Simulation summary

[MACE-MPA-0 (machine-learned potential)] WHf4C5 in R-3m: c44 = 223.9 GPa, polycrystalline Poisson's ratio ν (Hill average) = 0.233, longitudinal sound velocity v_l (polycrystalline) = 6.645 km/s, shear sound speed (polycrystalline) = 3.922 km/s, Debye temperature (elastic) = 564.4 K
[PET-OMat-S (machine-learned potential)] AlCoAg2 in P3m1: c44 = 32.05 GPa, polycrystalline Poisson's ratio ν (Hill average) = 0.347, longitudinal sound velocity v_l (polycrystalline) = 4.302 km/s, shear sound speed (polycrystalline) = 2.083 km/s, Debye temperature (elastic) = 280.4 K
[PET-OMat-S (machine-learned potential)] InBSbAs in P3m1: c44 = 27.03 GPa
[SevenNet-0 (machine-learned potential)] Al2K2SO3 in R-3m: c44 = 16.70 GPa, polycrystalline Poisson's ratio ν (Hill average) = 0.329, longitudinal sound velocity v_l (polycrystalline) = 6.671 km/s, shear sound speed (polycrystalline) = 3.370 km/s, Debye temperature (elastic) = 413.8 K
[SevenNet-l3i5 (machine-learned potential)] Ni3Pt2Co3 in P-4m2: c44 = 136.1 GPa, polycrystalline Poisson's ratio ν (Hill average) = 0.306, longitudinal sound velocity v_l (polycrystalline) = 5.321 km/s, shear sound speed (polycrystalline) = 2.814 km/s, Debye temperature (elastic) = 407.9 K
[Stillinger-Weber (force field)] ZnCd3Se2Te2 in P3m1: c44 = 21.98 GPa, polycrystalline Poisson's ratio ν (Hill average) = 0.289, longitudinal sound velocity v_l (polycrystalline) = 3.765 km/s, shear sound speed (polycrystalline) = 2.049 km/s, Debye temperature (elastic) = 220.7 K
[SevenNet-l3i5 (machine-learned potential)] Ru2LaKO6 in P4/mmm: c44 = 51.75 GPa, polycrystalline Poisson's ratio ν (Hill average) = 0.343, longitudinal sound velocity v_l (polycrystalline) = 6.272 km/s, shear sound speed (polycrystalline) = 3.063 km/s, Debye temperature (elastic) = 439.5 K
[GFN1-xTB (tight binding)] HfTi3CN3 in R3m: c44 = 109.0 GPa
[MACE-MPA-0 (machine-learned potential)] Co7Si4 in P-6m2: c44 = 59.23 GPa, polycrystalline Poisson's ratio ν (Hill average) = 0.347, longitudinal sound velocity v_l (polycrystalline) = 6.730 km/s, shear sound speed (polycrystalline) = 3.259 km/s, Debye temperature (elastic) = 484.0 K
[EAM (force field)] FePt2Pd in P4/mmm (remark: not the ground state): c44 = 100.4 GPa, polycrystalline Poisson's ratio ν (Hill average) = 0.370, longitudinal sound velocity v_l (polycrystalline) = 4.657 km/s, shear sound speed (polycrystalline) = 2.114 km/s, Debye temperature (elastic) = 295.3 K
[MACE-MPA-0 (machine-learned potential)] SnSi5C6 in P3m1: c44 = 108.1 GPa
[PET-MAD-S 1.6 (machine-learned potential)] ordered Sc0.6In0.4N in R-3m: c44 = 99.84 GPa, polycrystalline Poisson's ratio ν (Hill average) = 0.237, longitudinal sound velocity v_l (polycrystalline) = 7.646 km/s, shear sound speed (polycrystalline) = 4.487 km/s, Debye temperature (elastic) = 650.8 K
[DFT (PBE)] zinc-blende CdSe in F-43m: c44 = 22.10 GPa
[MACE-MPA-0 (machine-learned potential)] CrPbSTe in R3m (remark: not the ground state; doubtful: it relaxed to a cell whose proportions differ from the given one's by over 8%): c44 = 3.41 GPa, polycrystalline Poisson's ratio ν (Hill average) = 0.403
[MACE-MPA-0 (machine-learned potential)] SnBaAu2O4 in P-3m1: c44 = 11.88 GPa, polycrystalline Poisson's ratio ν (Hill average) = 0.357, longitudinal sound velocity v_l (polycrystalline) = 3.158 km/s, shear sound speed (polycrystalline) = 1.489 km/s, Debye temperature (elastic) = 185.1 K
[PET-OMat-S (machine-learned potential)] wurtzite InAs in P6_3mc: c44 = 21.41 GPa, polycrystalline Poisson's ratio ν (Hill average) = 0.277, Vickers hardness (empirical model) = 3.762 GPa, longitudinal sound velocity v_l (polycrystalline) = 3.899 km/s, shear sound speed (polycrystalline) = 2.167 km/s, Debye temperature (elastic) = 232.0 K [lab value: InAs (F-43m): Poisson's ratio 0.3, Vickers hardness 3 GPa, longitudinal speed of sound 4.2 km/s, transverse speed of sound 2.35 km/s, Debye temperature 249 K (bulk value)]